formula, space group, functional, remark, total magnetic moment per atom [μB per atom], expt.
Heusler VMn₂Al, Fm3̄m, DFT (r2SCAN), doubtful, 0.7, "saturation moment per atom = 0.485 μB (full Heusler, 5 K, magnetisation)"